DFT-PBEsol run on Cs2O8IBr (I-4m2), +1% biaxial strain in the (001) plane finished: theoretical direct gap Eg,dir = 2.529 eV
PET-OMAD-S (machine-learned potential) run on WC-type SZr (P-6m2, #187) finished: volume per atom = 17.3 Å³ per atom; vs lab value: SZr (P4/nmm): volume 19.88 Å³/atom (diffraction)
r²SCAN+SOC run on V2Pt3Zn (P4/mmm), -1.5% uniaxial strain along [001] finished: DOS near EF (about ±0.2 eV) = 0.584 states/eV per atom, strain-induced change in total energy = 2.610 meV/atom, uniaxial tensile stress (negative in compression) = -3.873 GPa
DFT (r2SCAN) run on Ga2Se2Te (I4_1md, #109), +1% uniaxial strain along [001] finished: ⟨ε⊥⟩ = -0.157 %
HSEsol run on Pd3In (Pm-3m), +0.8% uniaxial strain along [110] finished: volume per atom = 15.5 Å³ per atom
r²SCAN+rVV10 run on IrNiPtSi3 (R3m, #160) finished: theoretical VBM–CBM gap = 0.00 eV
DFT-PBEsol run on AlLiPdZr (F-43m, #216) finished: bulk modulus B0 = 123 GPa
WC run on AlSb (P6_3/mmc, #194), +1% biaxial strain in the (0001) plane finished: DOS near EF (about ±0.2 eV) = 0.377 states/eV per atom, avg. Fermi velocity vF = 8.174 10⁵ m/s